Simulation summary

compound; symmetry; case; functional; V/N [Å3/atom]; measured
In7AlN8; Cm; -; DFT (PBEsol); 14.8; -
cubic Mg2CdPb; F-43m, no. 216; -; LAK; 26.0; -
monoclinic In2ScAlN4; Cm, no. 8; +1% [100] uniaxial strain; r²SCAN+rVV10; 13.9; -
PdInSn2; P-3m1; -; DFT (PBEsol); 23.5; -
tetragonal GeWO5; I4mm, no. 107; -; DFT (PBE); 16.6; -
brownmillerite Ba2In2O5; -; -; DFT (PBEsol); 16.9; volume 16.97 Å³/atom (diffraction)
orthorhombic MgCdZnO3; Imm2, no. 44; -3% [100] uniaxial strain; MACE-MPA-0 (machine-learned potential); 13.6; -
tetragonal BaO2; -; +1% [100] uniaxial strain; PET-OMat-S (machine-learned potential); 17.3; unstrained BaO2 (I4/mmm): volume 16.52 Å³/atom (diffraction)
monoclinic Ag2TaNbO6; C2/c, no. 15; -; MACE-MPA-0 (machine-learned potential); 14.9; -
tetragonal WMoCuAl5; P4/mmm, no. 123; -; PW91; 14.8; -
tetragonal BaC2; -; -; rSCAN; 23.0; -
tetradymite-type Sb2SeTe2; R-3m, no. 166; -; PET-MAD-S 1.6+D3(BJ) (machine-learned potential); 31.1; volume 30.32 Å³/atom (302 K, diffraction)